When CuZr₂N₃(101̄0) (P6₃/mmc) is calculated with r²SCAN, the ionization potential is 4.2 eV.

When Pb₃PoS₂ (R3̄m) is calculated with r2SCAN+rVV10, the cell volume per atom is 30 Å^3/atom.

We ran r²SCAN on Co4Ni3Rh9Al8 (Pmma) (remark: the magnetic order is undecided) and found that its maximum local moment m_max is 2.00 μB, its saturation magnetization is 0.40 T, its abs((N_↑ − N_↓)/(N_↑ + N_↓)) at EF is 53 % and its E(lowest non-FM order) − E(FM) is 0.0 meV per magnetic atom.

We ran r²SCAN on MgSc₃GeN₅ (R3m) and found that its formation energy per atom is -1.4 eV per atom.

We ran DD-r2SCANH on ramsdellite titania (Pnma) and found that its calculated band-gap energy is 4.5 eV. In experiments on TiO2 (TiO2(B)), the band gap is 3.0 eV (n-type).

We ran GGA-PBEsol on BeCrN2 (R3m) and found that its cell volume per atom is 7 Å^3/atom.

We ran r²SCAN on MgRuO₄ (I4₁md) and found that its crystal density is 4.91 g cm⁻³, its formation energy ΔEcp relative to the most competing phases is 76 meV per atom and its cohesive energy is 4.80 eV per atom.

We ran r²SCAN on Cu₂HfO₅ (P2₁) and found that its crystal density is 7.49 g cm⁻³, its formation energy ΔEcp relative to the most competing phases is 139 meV per atom and its cohesive energy is 5.22 eV per atom.

When MnNH (P4/nmm) is calculated with r2SCAN+rVV10, the shear modulus is 27 GPa and the elastic modulus is 67 GPa.

When ScInF6 (R-3) is calculated with GW (G0W0 from r2SCAN), the calculated band-gap energy is 10.5 eV.

When FePdPt (I4mm) is calculated with r²SCAN, the shear modulus is 74 GPa and the elastic modulus is 199 GPa.

When gamma-cuprous bromide (F4̄3m) is calculated with r2SCAN-L, the cell volume per atom is 23 Å^3/atom. Experimentally, it has a volume of 23.03 Å³/atom (diffraction).

We ran r²SCAN on Ni₄PdPt (P4/mmm) and found that its formation energy per atom is 0.0 eV per atom.

When SnV₂O₆ (P321) is calculated with r²SCAN, the shear modulus is 94 GPa and the elastic modulus is 246 GPa.

We ran r²SCAN on Mn₅Al₂Si₃ (P4/nmm) and found that its magnetization M is 0.0 Bohr magnetons per atom.

When MgBeAl₄Si₂N₈ (Pm) is calculated with r²SCAN, the formation energy per atom is -1.5 eV per atom.

When SrCuC (I4/mmm) is calculated with r²SCAN, the magnetization M is 0.0 Bohr magnetons per atom.

When Ti2Nb7WSe14S2 (P-6m2) is calculated with r2SCAN+rVV10, the cell volume per atom is 20 Å^3/atom.

We ran r2SCAN+rVV10 on CdI2-type silicon disulfide (NM calculation) and found that its cell volume per atom is 18 Å^3/atom. In experiments on SiS2 (I-42d), the volume is 21.34 Å³/atom (diffraction).

We ran r2SCAN+rVV10 on Mg₂Sc₂Te₅ (R3m) and found that its crystal density is 4.76 g cm⁻³, its formation energy ΔEcp relative to the most competing phases is 24 meV per atom and its cohesive energy is 3.97 eV per atom.

When La₂Th₃ (R3̄m) is calculated with r2SCAN+rVV10, the formation energy per atom is 0.0 eV per atom.

When CoPd5Ge3 (R3m) is calculated with r²SCAN, the formation energy per atom is -0.4 eV per atom.

When BaMn2Ge4As3 (Amm2) is calculated with r²SCAN, the crystal density is 5.37 g cm⁻³, the formation energy ΔEcp relative to the most competing phases is 154 meV per atom, the cohesive energy is 3.62 eV per atom and the Fermi-level density of states is 0.27 per eV per atom.

When CaZr₅C₃ (C2/m) is calculated with r²SCAN, the cell volume per atom is 18 Å^3/atom.